DFT results

HfGe2 (P6222) / PBEsol / compression modulus: 129 GPa
orthorhombic CaScGaO4 (Pnma, No. 62) / r2SCAN+U, scaled to measurement / r²SCAN+U emission energy E_em of Mn²⁺: 1.62 eV
orthorhombic Mo2N3 (Cmcm, No. 63), (021) surface plane / PBEsol / WF: 5.40 eV
orthorhombic zirconium digermanide (Cmcm, No. 63) / r2SCAN / formation energy: -0.63 eV/atom
cubic Ru3Ga2As5 (I-43m, No. 217) / r2SCAN+rVV10 / magnetic moment per atom: 0.00 Bohr magnetons per atom
tetragonal AgHfTe (P4/nmm, No. 129) / r2SCAN (remark: the magnetic order is undecided) / site magnetic moment (max.): 0.19 μ_B / magnetisation μ_0M: 0.07 T / magnitude of the spin polarization at the Fermi level: 9 %
hexagonal KSc21B24Sb6N6 (P-62m, No. 189) / r2SCAN / magnetic moment per atom: 0.00 Bohr magnetons per atom
beta-yttrium disilicate / r2SCAN / density: 4.01 g/cm3 / decomposition energy (negative if stable): -23 meV atom⁻¹ / cohesive energy E_c: 6.91 eV/atom; vs experiment: density 4.02 g/cm³ (β, theoretical (X-ray) density)
orthorhombic Ta4WC4 (Pnma, No. 62) / r2SCAN / density: 14.98 g/cm3 / decomposition energy (negative if stable): 29 meV atom⁻¹ / cohesive energy E_c: 8.39 eV/atom / density of states at the Fermi energy: 0.33 per eV per atom
TiAuGa2 (P4/mmm), (111) surface / r2SCAN / WF: 4.43 eV
LiMgCd3InO6 (C2/c) / HSE06 / calculated E_gap: 2.31 eV
orthorhombic CsLaZnTe3 (Cmcm, No. 63), copper substituting for zinc / r2SCAN, against HSE06's band edges / acceptor level position above E_v: 0.70 eV / depth ΔE of the deepest defect level from the closer of E_c and E_v: 0.70 eV / defect emission peak energy: 1.27 eV / classical carrier capture barrier ΔE_b: 1.16 eV
orthorhombic RbAl7O2N6 (Pnma, No. 62) / r2SCAN+rVV10 / shear elastic modulus: 88 GPa / Young's modulus E: 218 GPa
monoclinic MgMoS4 (C2/m, No. 12) / HSE06 / calculated E_gap: 1.59 eV
tetragonal CaTbTl2 (P4/mmm, No. 123), (100) surface plane / RPBE (remark: on the TbTl side of (100), next to Ca, Tb and Tl) / RPBE activation energy for N2* dissociation: 0.65 eV / RPBE energy of N2 fragments coadsorbed on neighboring sites: -1.38 eV
iron vanadate-I / r2SCAN+U+rVV10 / magnetic moment per atom: 0.00 Bohr magnetons per atom
orthorhombic NaSi2N3 (Cmc2_1, No. 36) / r2SCAN / shear elastic modulus: 125 GPa / Young's modulus E: 311 GPa
cubic Pb2Zr2O7 (Fd-3m, No. 227) / r2SCAN / magnetic moment per atom: 0.00 Bohr magnetons per atom
triclinic gadolinium pyrosilicate (P-1, No. 2) / r2SCAN / mean atomic volume: 12.3 Å3/atom; vs experiment: volume 12.29 Å³/atom (diffraction)
α-copper(II) nitrate / r2SCAN+U / formation energy: -0.47 eV/atom; vs experiment: Cu(NO3)2 (phase not stated): formation enthalpy -73.4 kcal/mol, or -0.354 eV/atom (298 K)
Sr4Ce4O11(O2) (Pm) / r2SCANh / mean atomic volume: 15.4 Å3/atom
monoclinic GdSiO3 (P2_1/c, No. 14) / HSE06 / calculated min. direct gap: 5.11 eV
trigonal Bi2Ni(TeO6)(SeO4)2 (P-31c, No. 163) / r2SCAN+rVV10 / mean atomic volume: 14.1 Å3/atom
monoclinic WO3 (P21/c) / DD-r2SCANH with spin-orbit coupling / calculated E_gap: 3.36 eV; vs experiment: band gap 2.8 eV (n-type)
trigonal LiAlAs (P-3m1, No. 164) / DD-r2SCANH with spin-orbit coupling / calculated E_gap: 0.87 eV
trigonal PbHf6Ta2Sb4S24 (P-31m, No. 162) / r2SCAN / area fraction of the dominant facet family in the Wulff shape: 69 % / flatness of the equilibrium crystal shape: 6.14 / elongation ratio of the Wulff shape: 1 / E_f of a 5 nm nanoparticle: -1.116 eV/atom
MnP-type PtGe (Pnma), (101) surface / r2SCAN / WF: 5.02 eV
tetragonal CsPb (I4_1/acd, No. 142) / r2SCAN+rVV10 / formation energy: -0.40 eV/atom
monoclinic Rb3Cr7O12 (C2/m, No. 12) / r2SCAN (remark: the magnetic order is undecided) / site magnetic moment (max.): 2.43 μ_B / magnetisation μ_0M: 0.00 T / FM stabilisation energy against the most favourable competing order: -71 meV per magnetic atom
monoclinic BaCuInS3 (Cm, No. 8) / HSE06 / calculated min. direct gap: 1.91 eV / calculated band gap with SOC: 1.90 eV
cubic MgNi4In (F-43m, No. 216) / r2SCAN / magnetic moment per atom: 0.00 Bohr magnetons per atom
tetragonal Na2(BH4)Cl (P4/nbm, No. 125) / r2SCAN+rVV10 / mean atomic volume: 11.8 Å3/atom